ordered SiTe1.5S0.5 [P1, no. 1] by r²SCAN+D3(BJ) (remark: doubtful: the cell and its end members may not have kept one structure) → ΔH_mix relative to SiS2 (Ibam) and SiTe2 (Ibam) 25.62 meV atom⁻¹
AsGdOZn [P4/nmm, no. 129] by hybrid DFT (HSE06) → max. atomic spin moment m_s 6.848 Bohr magnetons
Pd4Si2Sr [P4_2/mnm, no. 136] by r²SCAN+SOC (remark: doubtful: it includes the strain energy of another functional's geometry) → formation energy from the elements -0.71 eV per atom
MoNb5Pt2 [P-4m2, no. 115] by DFT (r2SCAN) → formation energy from the elements -0.41 eV per atom
BiNSr2Zn [P2_1/m, no. 11] by r²SCAN0 → computed max. energy gap near E_F 1.590 eV, computed electronic gap between occupied and empty levels 1.590 eV
In4P4SZn [R3m, no. 160] by SCAN+rVV10 → computed bandgap 0.88 eV
Y3Pt [Pnma], (100) surface, 7.0 Å film by DFT (PBEsol) → electron work function 2.52 eV
P2PdRb2 [Cmcm, no. 63] by DFT (r2SCAN) → cell length a 6.601 Å, cell parameter along the b axis 14.52 Å, unit-cell edge length c 6.041 Å, volumetric mass density 3.891 g/cc, average nearest-neighbor distance 2.733 Å, shortest nearest-neighbor distance 2.167 Å
MnFe2Ni2 [P4/mmm], (110) surface, 3.5 Å film by DFT (r2SCAN) → electron work function 4.35 eV
In4P3Sb [R3m], neutral Sb vacancy, 32-atom cell by HISS → computed electronic gap between occupied and empty levels 0.000 eV
AgPd2Sn(1 1 0) [Fm-3m, no. 225], d_slab = 4.5 Å by HSE12 → computed bandgap 0.00 eV
BiMoO4 [Pnc2, no. 30] by DFT (r2SCAN) → cell length a 5.193 Å, cell parameter along the b axis 5.450 Å, unit-cell edge length c 5.583 Å
CoPt5 [Cmmm, no. 65] by MEAM (force field) → bulk modulus B 266 GPa
ordered CuGaTe0.5S1.5 [C2, no. 5] by WC (remark: doubtful: it includes the strain energy of another functional's geometry) → formation energy from the elements -0.49 eV per atom
CuZn8(1 1 0) [I4/mmm, no. 139], d_slab = 11.4 Å by hybrid DFT (HSE06) (remark: doubtful) → density of states within about 0.2 eV of the Fermi energy 0.279 states/eV per atom
silver thiophosphate (Ag3PS4) [Pmn2_1, no. 31] by HISS → computed max. energy gap near E_F 2.818 eV, computed electronic gap between occupied and empty levels 2.818 eV; vs experiment: optical gap 2.43 eV (at room temperature, by diffuse reflectance)
Cs2Se4TlV [I-42m, no. 121], Pb substituting for Tl (Pb_Tl), sublattice concentration 1/4 by HISS (remark: doubtful) → computed max. energy gap near E_F 1.758 eV
Fe5NiPt4 [Pmmm, no. 47] by DFT (PBEsol) → lowest optical phonon frequency at Γ (imaginary shown as negative) 43.49 cm^-1
Fe2Ir(1 0 0) [C2/m, no. 12], d_slab = 4.2 Å by DFT (PBEsol) → surface formation energy 2.98 J m⁻²
GeNbPt(11-20) [P-6m2, no. 187], d_slab = 8.6 Å by DFT (PBEsol) → surface formation energy 1.71 J m⁻²
Cd4Hg2S5Se [P3m1, no. 156], Bi substituting for Hg (Bi_Hg) (next to 1 S and 3 Se), sublattice concentration 1/6 by rSCAN (remark: doubtful: the moment doesn't fit the electron count, so bands are partly filled on this k-mesh) → net μ_spin per cell 0.778 Bohr magnetons, max. atomic spin moment m_s 0.062 Bohr magnetons
Cd2Co2La4Zn [Pm, no. 6] by DFT (PBEsol) → formation energy from the elements -0.23 eV per atom
Ba2InO6Pt [Fm-3m, no. 225], neutral B at an interstitial site (B_i), 30-atom supercell, elemental reference states by DFT (PBEsol) → ΔE_f -0.91 eV
Cs2Al2As2O9 [P-1], Ge substituting for As, 1 in 4 by DFT (r2SCAN) → net μ_spin per cell 1 Bohr magnetons, max. atomic spin moment m_s 0.767 Bohr magnetons